Q: What does r2SCAN meta-GGA give for Si (Ia-3)?
A: The lattice parameter along the a axis is 6.648 Å, the D_calc is 2.540 g cm⁻³, the mean nearest-neighbour distance is 2.319 Å, the minimum first-shell distance around Si is 2.319 Å and the longest Si bond length in the first coordination shell is 2.394 Å.
When it is measured, a = 6.628 Å (polycrystal, X-ray diffraction) and the density is 2.559 g/cm³ (Si-III (gamma), cubic, metastable, after pressure release).

Q: What does GLLB-SC give for zinc fluorotitanate (ZnTiF6) (Fm-3m) (at 4 gigapascals)?
A: The computed smallest direct gap is 7.305 eV.

Task: estimate the MS-PBEl result for TaPtGe (P21/m).
Answer: D(E) averaged from about 0.2 eV below to about 0.2 eV above E_F 0.360 states/eV per atom

Task: estimate the GGA-PBEsol result for Cd4In2AsPN8 (Pm) (at the lattice parameters of Zn4In2AsPN8).
Answer: computed smallest direct gap 0.813 eV

Q: What does rev-vdW-DF2 give for CaYCu2Sn2 (P-3m1)?
A: The enthalpy of formation is -0.48 eV per atom.

Q: What does SCAN give for CdAl4P4Te (R3m) (remark: doubtful: it includes the strain energy of another functional's geometry)?
A: The enthalpy of formation is -0.60 eV per atom.

Q: What does HSE06@PBE give for cubic lanthanum aluminium oxide (Pm-3m) ((001) plane strained biaxially by -1%)?
A: The computed bandgap energy is 4.95 eV.
As measured, unstrained LaAlO3 (perovskite, R-3c) has a band gap of 5.6 eV.

Task: estimate the r²SCAN+rVV10 result for NbW2MoTe8 (P3m1).
Answer: lattice parameter along the a axis 3.575 Å, unit cell dimension c 28.27 Å, D_calc 8.370 g cm⁻³ and mean nearest-neighbour distance 2.741 Å